{"compound": "LuSmIn2", "space_group": "Fm-3m", "method": "PBE+U", "remark": "not the ground state", "net magnetization [μB per atom]": 1.46}
{"compound": "CuZnS2", "space_group": "P3m1", "method": "DFT (r2SCAN)", "formation energy per atom [eV per atom]": -0.60}
{"compound": "Nb2CuAl", "space_group": "Pmmm", "system": "+0.5% biaxial strain in the (001) plane", "method": "PET-OMat-S (machine-learned potential)", "strain energy [meV per atom]": 0.678, "mean in-plane stress σ∥ (positive = tensile) [GPa]": 1.163}
{"compound": "CdZnTeSe", "space_group": "R3m", "system": "+1.2% shear strain between [1-100] and [0001]", "method": "DFT (PBEsol)", "CBM effective mass [m0]": 0.07}
{"compound": "C54 TiSi2", "space_group": "Fddd", "system": "at 3 GPa", "method": "DFT-LDA", "density of states within about 0.2 eV of the Fermi energy [states/eV per atom]": 0.355}
{"compound": "MoTe₄Ti", "space_group": "P6̄m2", "method": "rVV10", "volume [Å^3/atom]": 27.6}
{"compound": "monoclinic HfO2", "space_group": "P21/c", "system": "+2.4% uniaxial strain along [010]", "method": "PW91", "mh* (harmonic average over directions) [m0]": 2.829}
{"compound": "CaCd₄Sb₄Zr", "space_group": "P2/m", "system": "under biaxial strain of -1.5% in the (001) plane", "method": "DFT (PBEsol)", "volume [Å^3/atom]": 26.1}
{"compound": "Mg₃S₂Se", "space_group": "P3m1", "method": "PET-MAD-S 1.6+D3(BJ) (machine-learned potential)", "volume [Å^3/atom]": 23.5}
{"compound": "Sr2AgO6I", "space_group": "Fm-3m", "method": "MACE-MPA-0 (machine-learned potential)", "G_VRH [GPa]": 30.46, "VRH Young's modulus [GPa]": 82.27, "c11 [GPa]": 151.4, "c12 [GPa]": 61.93, "c44 [GPa]": 23.44, "VRH Poisson's ratio": 0.351}
{"compound": "Ba₂O₆SnZr", "space_group": "P4/mmm", "method": "DFT (PBEsol)", "remark": "without LO-TO splitting", "ω_max(Γ) [cm⁻¹]": 751}
{"compound": "ScAlO3", "space_group": "C2/m", "system": "+1.5% biaxial strain in the (001) plane", "method": "rigid-ion Morse (force field)", "volume [Å^3/atom]": 11.1, "observed": "unstrained ScAlO3 (Pnma): volume = 9.30 Å³/atom (283 K, diffraction)"}
{"compound": "BaO₆SrZr₂", "space_group": "P4/mmm", "method": "hybrid DFT (HSE06)", "calculated minimum vertical band gap [eV]": 5.151}
{"compound": "AuCl₃CsCu", "space_group": "Ama2", "method": "DFT (PBE)", "volume [Å^3/atom]": 32.0}
{"compound": "FeMn₅Sn₂", "space_group": "Amm2", "system": "under biaxial strain of -1.2% in the (010) plane", "method": "PET-OMat-S (machine-learned potential)", "strain energy [meV per atom]": 3.136, "mean in-plane stress σ∥ (positive = tensile) [GPa]": -3.064}
{"compound": "Co₂GeNi₆Si₃", "space_group": "P3m1", "system": "external pressure of 5 GPa", "method": "DFT (PBE)", "density of states within about 0.4 eV of the Fermi energy [states/eV per atom]": 0.618}
{"compound": "NbO₈V₂W", "space_group": "P2/m", "system": "[100] axis strained uniaxially by +1%", "method": "DFT (PBE)", "unit-cell edge length a [Å]": 4.795, "b-axis length [Å]": 2.931, "lattice parameter c [Å]": 9.436, "crystal density [g/cm3]": 6.345, "mean nearest-neighbour (NN) spacing [Å]": 1.973, "shortest V–neighbor distance in the first coordination shell [Å]": 1.960}
{"compound": "Ca₂HfO₆Zr", "space_group": "P4mm", "method": "DFT (PBE)", "calculated electronic band gap [eV]": 3.55}
{"compound": "AsBiNi₂", "space_group": "P6̄m2", "method": "DFT-LDA", "calculated electronic band gap [eV]": 0.00}
{"compound": "Ba₃O₉TiZr₂", "space_group": "P4/mmm", "system": "[110] axis strained uniaxially by -0.5%", "method": "DFT (r2SCAN)", "strain energy [meV per atom]": 0.339, "tension-positive uniaxial stress [GPa]": -1.290}
{"compound": "Cd2ZnCl6", "space_group": "C2/m", "system": "+0.8% biaxial strain in the (010) plane", "method": "PBE+D3(BJ)", "strain energy [meV per atom]": 0.288, "mean in-plane stress σ∥ (positive = tensile) [GPa]": 0.318}
{"compound": "CuAu-ordered Ga₀.₅Al₀.₅N", "space_group": "P4̄m2", "system": "under biaxial strain of -2% in the (001) plane", "method": "vdW-DF", "strain energy [meV per atom]": 7.723, "mean in-plane stress σ∥ (positive = tensile) [GPa]": -5.537}
{"compound": "Ba₂O₆PbSn", "space_group": "P4/mmm", "system": "under biaxial strain of -3% in the (100) plane", "method": "DFT (PBEsol)", "volume [Å^3/atom]": 14.2}
{"compound": "AlBi₂O₆Sc", "space_group": "R3", "method": "SevenNet-l3i5 (machine-learned potential)", "bulk modulus B [GPa]": 107}